DFT results

YIn2AlO6 (R3, No. 146); r2SCAN meta-GGA (remark: doubtful); mh* (harmonic average over directions): 3.597 m₀
Ta5W2C7 (R-3m, No. 166); PET-OMat-S (machine-learned potential); atomic volume: 11.0 Å^3/atom
gold(III) selenide (Fdd2, No. 43); DFT (PBE) (remark: without LO-TO splitting); ω_max(Γ): 215 1/cm
CuInW2O8 (C2/c, No. 15), biaxial ε∥ = +0.5%, (001) plane; DFT (PBEsol); strain energy: 0.222 meV/atom; avg. in-plane stress (+ = tension): 0.956 GPa
PdSeS (P2_1/c, No. 14), +1% [001] uniaxial strain; r²SCAN+rVV10; lowest optical phonon frequency at Γ (imaginary shown as negative): 23.68 1/cm
Ti2SiO6 (C2, No. 5); r2SCAN meta-GGA (remark: doubtful); mh* (harmonic average over directions): 2.268 m₀
Hf3ZrS8 (Immm, No. 71); MACE-MPA-0 (machine-learned potential); E_f: -1.43 eV atom⁻¹
DyVO4 (I41/amd); PBE+U; atomic volume: 13.8 Å^3/atom [expt.: volume = 13.34 Å³/atom (diffraction)]
Sn4C9Si3 (P3m1, No. 156); MS2 (remark: doubtful: it includes the strain energy of another functional's geometry); E_f: 0.89 eV atom⁻¹
RbLuAsI (R3m, No. 160), at 2 GPa; PBE+D3(BJ); atomic volume: 31.4 Å^3/atom
zinc oxide (F-43m, No. 216), biaxial ε∥ = +1.5%, (111) plane; HSE06 hybrid DFT; computed Eg (direct): 2.149 eV [expt.: unstrained ZnO (zinc blende, F-43m): band gap = 3.27 eV]
Ta2NbC3 (P-62c, No. 190); DFT (PBEsol); E_f: -0.12 eV atom⁻¹
TiNbO4 (Pmn21); MACE-MPA-0 (machine-learned potential) (remark: without LO-TO splitting); ω_max(Γ): 585 1/cm
wurtzite indium nitride, ε_biax = -2.25% in the (10-10) plane, all other strains zero; DFT (PBE); computed bandgap: 0.00 eV [expt.: unstrained InN (wurtzite, P63mc): band gap = 0.7 eV (298 K, approximate)]
Pb2SSe (P4/mmm), +2% uniaxial strain along [001]; HSE06@PBE; computed Eg (direct): 0.504 eV [expt.: unstrained PbS0.5Se0.5 (alloy, Fm-3m): band gap = 0.33 eV (300 K)]
beta-silicon nitride, +1.2% [1-100] uniaxial strain; DFT (PBEsol); mh* (harmonic average over directions): 1.026 m₀; strain energy: 1.439 meV/atom; applied uniaxial stress (σ > 0 for tension): 3.805 GPa